{"compound": "HfO2", "space_group": "Pnma", "method": "r²SCAN0", "computed least direct gap [eV]": 7.48, "density [g/cm³]": 8.35, "experimental value": "HfO2 (phase not stated): smallest direct gap 5.9 eV, density 10.108 g/cm³ (X-ray diffraction)"}
{"compound": "AlGaYN3", "space_group": "No. 9", "method": "DFT-r2SCAN", "electronic permittivity": 5.38, "lowest optical vibration at Γ [cm⁻¹]": 137, "highest vibration at Γ, with the longitudinal shift [cm⁻¹]": 794, "mean frequency of the polar vibrations [cm⁻¹]": 287}
{"compound": "Nb4As3Se", "space_group": "No. 187", "method": "r²SCAN+rVV10", "magnetic moment [μB/atom]": 0.00}
{"compound": "PbThMo10Re2Se4S12", "space_group": "P-1", "method": "DFT-r2SCAN", "bulk modulus [GPa]": 89}
{"compound": "SbBO4", "space_group": "No. 141", "method": "DFT-r2SCAN", "magnetic moment [μB/atom]": 0.00}
{"compound": "BaSnSeS2", "space_group": "Pnma", "method": "HSE06+D3", "formation energy [eV/atom]": -1.34}
{"compound": "Nb2MnMg2O8", "space_group": "No. 15", "system": "(010) slab", "method": "r²SCAN+U", "ionization potential [eV]": 5.84}
{"compound": "MoV3N4", "space_group": "No. 115", "method": "DFT-r2SCAN", "magnetic moment [μB/atom]": 0.00}
{"compound": "cubic Laves phase LuCo2", "space_group": "Fd-3m", "method": "PBEsol, at 300 K with vibrations", "volume at 300 K with vibrations by PBEsol [Å³ per atom]": 14.13, "experimental value": "volume 15.06 Å³/atom (diffraction)"}
{"compound": "GaAgSi2As4", "space_group": "No. 121", "method": "DFT-r2SCAN", "formation energy [eV/atom]": -0.09}
{"compound": "Bi2Ga3InNa4Sb14", "space_group": "No. 6", "system": "(010) slab", "method": "r²SCAN+rVV10", "surface energy [J/m2]": 0.73}
{"compound": "InLiSeS", "space_group": "No. 156", "system": "carriers: electrons", "method": "DFT-HSE06", "least vertical distance from the electrons' band to the next, near its edge, in HSE06, up to 5 eV [eV]": 2.76}
{"compound": "SnAuHf", "space_group": "No. 216", "system": "(110) slab", "method": "DFT-r2SCAN", "work function [eV]": 4.46}
{"compound": "AlHg2CuTe4", "space_group": "No. 31", "method": "DFT-r2SCAN", "bulk modulus [GPa]": 46}
{"compound": "CdBiBa2O6", "space_group": "No. 225", "method": "DFT-r2SCAN", "formation energy [eV/atom]": -1.83}
{"compound": "PtLaGe2", "space_group": "No. 71", "method": "DFT-r2SCAN", "density [g/cm³]": 9.53, "energy above competing phases [meV/atom]": 20, "cohesive energy [eV/atom]": 5.33, "states at Fermi level [per eV per atom]": 0.31}